MACE-MPA-0 (machine-learned potential) run on fluorite-type Ga2Au, under 5 GPa (remark: without LO-TO splitting) finished: maximum zone-center phonon frequency (no LO-TO splitting) = 153 1/cm
PET-OMAD-S (machine-learned potential) run on BAlSb2 (#160) (remark: without LO-TO splitting) finished: maximum zone-center phonon frequency (no LO-TO splitting) = 541 1/cm
DFT-r2SCAN run on Pt2AgRu (#156) (remark: without LO-TO splitting) finished: maximum zone-center phonon frequency (no LO-TO splitting) = 214 1/cm
DFT-PBEsol run on lithium arsenide (#225) (remark: without LO-TO splitting) finished: maximum zone-center phonon frequency (no LO-TO splitting) = 384 1/cm
PET-OMat-S+D3(BJ) (machine-learned potential) run on zinc-blende indium(III) phosphide (remark: without LO-TO splitting) finished: maximum zone-center phonon frequency (no LO-TO splitting) = 296 1/cm [measured: highest zone-centre phonon = 306.9 cm⁻¹ (zinc blende (B3), confocal micro-Raman)]
DFT (LDA) run on sphalerite-type cadmium telluride (remark: without LO-TO splitting) finished: maximum zone-center phonon frequency (no LO-TO splitting) = 148 1/cm [measured: highest zone-centre phonon = 141 cm⁻¹ (Raman scattering)]
DFT-r2SCAN run on rock-salt ZrN (Fm-3m), -3% biaxial strain in the (001) plane (remark: without LO-TO splitting) finished: maximum zone-center phonon frequency (no LO-TO splitting) = 573 1/cm
Tersoff (force field) run on zincite (zinc(II) oxide), uniaxial [0001] strain of +2.25%, laterally clamped (remark: without LO-TO splitting) finished: maximum zone-center phonon frequency (no LO-TO splitting) = 643 1/cm [measured: unstrained ZnO (P63mc): highest zone-centre phonon = 551.7 cm⁻¹ (single crystal, 10 K, inelastic neutron scattering)]
DFT-r2SCAN run on hcp Ag (P63/mmc), +1% biaxial strain in the (0001) plane (remark: without LO-TO splitting) finished: maximum zone-center phonon frequency (no LO-TO splitting) = 167 1/cm
PET-MAD-S 1.6 (machine-learned potential) run on SnPdAuIn (#156) (remark: without LO-TO splitting) finished: maximum zone-center phonon frequency (no LO-TO splitting) = 184 1/cm
DFT-PBEsol run on zircon lutetium orthovanadate, under 6 GPa (remark: without LO-TO splitting) finished: maximum zone-center phonon frequency (no LO-TO splitting) = 939 1/cm [measured: LuVO4 (I41/amd) at ambient pressure: highest zone-centre phonon = 901 cm⁻¹ (Raman)]
EDIP (force field) run on wurtzite silicon carbide (remark: without LO-TO splitting) finished: maximum zone-center phonon frequency (no LO-TO splitting) = 1093 1/cm [measured: SiC (3-layer polytype, F-43m): highest zone-centre phonon = 795 cm⁻¹ (Raman)]